Benchmark for alpha1-Cr2P2O7 (C2/c)

Volume
- calculated, r²SCAN+U: 11.92 Å³/atom
- lab: 11.83 Å³/atom (140 K, diffraction)